{"compound": "CdSbSe₃", "space_group": "C2/m, monoclinic", "method": "PBE+D3(BJ)", "conduction-band effective mass [m_0]": 0.11}
{"compound": "Hf3GeO8", "space_group": "P-4m2", "method": "PBE", "formation energy from the elements [eV per atom]": -2.82}
{"compound": "Ta₂O₅", "space_group": "Pmmn, orthorhombic", "system": "+1.2% isotropic strain within the (001) plane", "method": "PBEsol", "total energy per atom referenced to zero strain [meV/atom]": 6.587, "average in-plane stress (tensile positive) [GPa]": 6.614}
{"compound": "NbW₃S₇Se", "space_group": "Pm, monoclinic", "system": "-0.75% axial strain in the [010] direction", "method": "GFN1-xTB (tight binding)", "V/N [Å³/atom]": 16.9}
{"compound": "HgAl3", "space_group": "P-6m2", "method": "LDA", "density of electronic states g(E) within roughly 0.2 eV on either side of the Fermi level [states/eV per atom]": 0.349}
{"compound": "w-BN", "space_group": "P6₃mc, hexagonal", "system": "+1.2% axial strain in the [1-100] direction", "method": "LDA", "computed min. direct gap [eV]": 8.107, "measured": "BN (hexagonal (layered), P63/mmc): smallest direct gap 6.42 eV (film, 300 K, photocurrent excitation spectroscopy)"}
{"compound": "Sb₂Te₃", "system": "atomically thin sheet", "method": "PBE", "remark": "without LO-TO splitting", "highest Γ-point phonon frequency [1/cm]": 170}
{"compound": "TiMoCo4", "space_group": "F-43m", "method": "optB88-vdW", "remark": "doubtful: it includes the strain energy of another functional's geometry", "formation energy from the elements [eV per atom]": -0.13}
{"compound": "tetragonal ZrO₂", "system": "+1.2% isotropic strain within the (001) plane", "method": "PBE", "lattice parameter a [Å]": 3.666, "cell length c [Å]": 5.256, "volumetric mass density [g/cm3]": 5.793, "average distance from each atom to its closest neighbor [Å]": 2.091, "shortest Zr–neighbor distance in the first coordination shell [Å]": 2.091, "d_max from Zr to its first coordination shell [Å]": 2.091, "measured": "unstrained ZrO2 (tetragonal, P42/nmc): a = 5.11 Å (face-centred fluorite-type cell), density 6.1 g/cm³"}
{"compound": "In₃GaO₆", "space_group": "R32, rhombohedral", "system": "+1.5% isotropic strain within the (10-10) plane", "method": "PET-OMat-S (machine-learned potential)", "total energy per atom referenced to zero strain [meV/atom]": 4.156, "average in-plane stress (tensile positive) [GPa]": 3.490}
{"compound": "LaCu₄Al₈", "space_group": "I4/mmm, tetragonal", "method": "rSCAN", "computed band-gap energy [eV]": 0.00}
{"compound": "Nb2CSn MAX phase", "space_group": "P63/mmc", "method": "r2SCAN", "V/N [Å³/atom]": 15.9}
{"compound": "CoSb₆Te₂", "space_group": "P-62m, hexagonal", "method": "PBE", "remark": "doubtful", "density of states at the Fermi level [states/eV per atom]": 0.622}
{"compound": "alpha-Li₂O", "system": "-1% isotropic strain within the (111) plane", "method": "rigid-ion Morse (force field)", "total energy per atom referenced to zero strain [meV/atom]": 1.244, "average in-plane stress (tensile positive) [GPa]": -2.457}
{"compound": "ScLuAl₂O₆", "space_group": "P-3m1, trigonal", "method": "PBE", "static k value": 16.8}
{"compound": "CrNi₃", "space_group": "R-3m, rhombohedral", "system": "(0001) plane strained biaxially by -3.6%, remaining dimensions unchanged", "method": "PET-OMat-S (machine-learned potential)", "total energy per atom referenced to zero strain [meV/atom]": 52.34, "average in-plane stress (tensile positive) [GPa]": -23.55}